HfZr2TiO8 [P-4m2] was studied in GGA-PBEsol, where its a-axis length equals 3.529 Å, its unit-cell parameter c equals 10.29 Å, its ρ equals 6.954 g/cm3 and its mean nearest-neighbour distance equals 2.026 Å.
Within GGA-PBEsol, 1T-palladium diselenide (at 3 GPa) is found to have an a-axis length of 3.727 Å, a unit-cell parameter c of 4.619 Å, a ρ of 7.902 g/cm3, a mean nearest-neighbour distance of 2.504 Å and a shortest interatomic distance involving Pd of 2.504 Å. Experiment gives PdSe2 (distorted pyrite-type orthorhombic, Pbca) at ambient pressure a density of 6.77 g/cm³.
Within rev-vdW-DF2, ordered Si3.5Ge0.5C3 [R3m, #160] (at 3 GPa) is found to have an a-axis length of 3.051 Å, a unit-cell parameter c of 61.20 Å, a ρ of 3.447 g/cm3, a mean nearest-neighbour distance of 1.918 Å, a shortest Ge nearest-neighbour distance of 2.490 Å and a distance from Ge to its farthest first-shell neighbor of 2.490 Å.
ordered In0.5Al0.5P [P-4m2, #115] was studied in GGA-PBE, where its a-axis length equals 4.044 Å, its unit-cell parameter c equals 5.731 Å, its ρ equals 3.610 g/cm3, its mean nearest-neighbour distance equals 2.442 Å, its shortest P nearest-neighbour distance equals 2.404 Å and its distance from P to its farthest first-shell neighbor equals 2.557 Å.
Within rev-vdW-DF2, C2GeSi2 [R3m, #160] (at 1 GPa) is found to have an a-axis length of 2.887 Å, a unit-cell parameter c of 52.30 Å, a ρ of 4.032 g/cm3, a mean nearest-neighbour distance of 1.956 Å, a shortest Si nearest-neighbour distance of 1.832 Å and a distance from Si to its farthest first-shell neighbor of 2.887 Å.
Within GGA-PBEsol, BaHfO6SrTi [Pmmm, #47] is found to have an a-axis length of 4.053 Å, a b of 5.687 Å, a unit-cell parameter c of 5.691 Å, a ρ of 6.928 g/cm3, a mean nearest-neighbour distance of 2.153 Å and a shortest Ba nearest-neighbour distance of 2.844 Å.
NbWMo [P3m1] was studied in GGA-PBEsol, where its a-axis length equals 4.484 Å, its unit-cell parameter c equals 2.761 Å, its ρ equals 12.87 g/cm3, its mean nearest-neighbour distance equals 2.741 Å, its shortest Mo nearest-neighbour distance equals 2.740 Å and its distance from Mo to its farthest first-shell neighbor equals 2.761 Å.
the Mn-Fe-Pd-Ni compound MnFe2Pd4Ni5 [Pmm2, #25] was studied in GGA-PBEsol, where its a-axis length equals 3.683 Å, its b equals 3.690 Å, its unit-cell parameter c equals 10.84 Å, its ρ equals 9.988 g/cm3, its mean nearest-neighbour distance equals 2.523 Å and its shortest Mn nearest-neighbour distance equals 2.588 Å.
Within PBE+U, the Er-Gd-Al compound Er4GdAl15 [R-3m, #166] is found to have an a-axis length of 6.087 Å and a unit-cell parameter c of 35.84 Å.
Within GGA-PBEsol, the titanium vanadium silicide Ti3V2Si3 [P6_3/mcm, #193] is found to have an a-axis length of 7.273 Å, a unit-cell parameter c of 4.891 Å, a ρ of 4.888 g/cm3, a mean nearest-neighbour distance of 2.515 Å, a shortest V nearest-neighbour distance of 2.445 Å and a distance from V to its farthest first-shell neighbor of 2.537 Å.
Within GGA-PBEsol, SrCaCu2O4 [P4/mmm] (-2% biaxial strain in the (110) plane) is found to have an a-axis length of 3.838 Å, a unit-cell parameter c of 6.454 Å, a ρ of 5.569 g/cm3, a mean nearest-neighbour distance of 2.067 Å, a shortest Sr nearest-neighbour distance of 2.565 Å and a distance from Sr to its farthest first-shell neighbor of 2.565 Å.
Within r²SCAN, the Ba-Bi compound Ba4Bi3 [I-43d, #220] is found to have an a-axis length of 10.67 Å, a ρ of 6.434 g/cm3, a mean nearest-neighbour distance of 3.572 Å, a shortest Ba nearest-neighbour distance of 3.572 Å and a distance from Ba to its farthest first-shell neighbor of 4.090 Å. In experiments on it, a = 10.55 Å (diffraction).
MoReS3Se [Pm] (+3% biaxial strain in the (001) plane) was studied in PBE+D3(BJ), where its a-axis length equals 5.651 Å, its b equals 3.229 Å, its unit-cell parameter c equals 12.09 Å, its ρ equals 6.884 g/cm3, its mean nearest-neighbour distance equals 2.412 Å and its shortest S nearest-neighbour distance equals 2.367 Å.
Within LDA, ordered Ta0.8Nb0.2C [R-3m, #166] ((0001) biaxial strain, ε = +3%) is found to have an a-axis length of 3.224 Å, a unit-cell parameter c of 37.49 Å, a ρ of 12.95 g/cm3, a mean nearest-neighbour distance of 2.238 Å, a shortest C nearest-neighbour distance of 2.231 Å and a distance from C to its farthest first-shell neighbor of 2.250 Å.
V4MnO10 [C2/m] was studied in PBE+U, where its a-axis length equals 20.23 Å, its b equals 3.651 Å, its unit-cell parameter c equals 9.990 Å and its conventional unit-cell parameter β equals 98.30 deg.
the yttrium scandium nitride YScN2 [P4/mmm, #123] (ε_[110] = +0.8%, uniaxial) was studied in GGA-PBE, where its a-axis length equals 3.358 Å, its unit-cell parameter c equals 4.712 Å, its ρ equals 5.059 g/cm3, its mean nearest-neighbour distance equals 2.356 Å, its shortest Sc nearest-neighbour distance equals 2.356 Å and its distance from Sc to its farthest first-shell neighbor equals 2.386 Å.
alpha-sodium aluminium hydride ((001) biaxial strain, ε = -1.5%) was studied in GGA-PBE, where its a-axis length equals 4.923 Å, its unit-cell parameter c equals 11.21 Å, its ρ equals 1.320 g/cm3, its mean nearest-neighbour distance equals 1.758 Å, its shortest Al nearest-neighbour distance equals 1.638 Å and its distance from Al to its farthest first-shell neighbor equals 1.638 Å. Measurements on unstrained NaAlH4 (I41/a) find a density of 1.27 g/cm³. Measurements on unstrained NaAlH4 (scheelite type, I41/a) find a = 5.024, c = 11.353 Å.
the magnesium cadmium manganese sulfide MgCd2MnS4 [Pm, #6] was studied in GGA-PBEsol, where its a-axis length equals 6.556 Å, its b equals 4.055 Å, its unit-cell parameter c equals 6.990 Å, its ρ equals 3.863 g/cm3, its mean nearest-neighbour distance equals 2.433 Å and its conventional unit-cell parameter β equals 90.07 deg.
Within GGA-PBE, the cobalt hafnium zirconium silicide Co4HfZrSi4 [Cmmm, #65] (ε_[010] = +1.5%, uniaxial) is found to have an a-axis length of 5.261 Å, a b of 9.780 Å, a unit-cell parameter c of 5.260 Å, a ρ of 7.581 g/cm3, a mean nearest-neighbour distance of 2.374 Å and a shortest Zr nearest-neighbour distance of 2.884 Å.
Within GGA-PBE, HgGa2S4 (mercury gallium sulfide) [P-42m, #111] is found to have an a-axis length of 5.282 Å, a unit-cell parameter c of 5.924 Å, a ρ of 4.704 g/cm3 and a mean nearest-neighbour distance of 2.360 Å. In experiments on HgGa2S4 (I-4), the density is 4.95 g/cm³ (direct experimental density, not x-ray).
Within GGA-PBEsol, the zinc gallium aluminum oxide Zn2Ga3AlO8 [R-3m, #166] ((0001) biaxial strain, ε = -0.75%) is found to have an a-axis length of 5.833 Å, a unit-cell parameter c of 14.35 Å, a ρ of 5.829 g/cm3, a mean nearest-neighbour distance of 1.947 Å, a shortest Zn nearest-neighbour distance of 1.960 Å and a distance from Zn to its farthest first-shell neighbor of 1.961 Å.
Within r²SCAN, GeO7SiY2 [Cm, #8] (ε_[010] = -2%, uniaxial) is found to have an a-axis length of 6.970 Å, a b of 8.888 Å, a unit-cell parameter c of 4.881 Å, a ρ of 4.375 g/cm3, a mean nearest-neighbour distance of 1.778 Å and a shortest Y nearest-neighbour distance of 2.212 Å.
the titanium aluminum oxide TiAl3O6 [R3, #146] ((0001) biaxial strain, ε = +1.5%) was studied in GGA-PBEsol, where its a-axis length equals 4.961 Å, its unit-cell parameter c equals 13.12 Å, its ρ equals 4.005 g/cm3, its mean nearest-neighbour distance equals 1.902 Å, its shortest O nearest-neighbour distance equals 1.877 Å and its distance from O to its farthest first-shell neighbor equals 2.118 Å.
the niobium nitride Nb5N6 [P6_3/mcm, #193] ((11-20) biaxial strain, ε = +2%) was studied in r²SCAN, where its a-axis length equals 5.271 Å, its unit-cell parameter c equals 10.61 Å, its ρ equals 7.254 g/cm3, its mean nearest-neighbour distance equals 2.152 Å, its shortest Nb nearest-neighbour distance equals 2.135 Å and its distance from Nb to its farthest first-shell neighbor equals 2.227 Å. Measurements on unstrained Nb5N6 (P63/mcm) find a = 5.193, c = 10.38 Å (diffraction).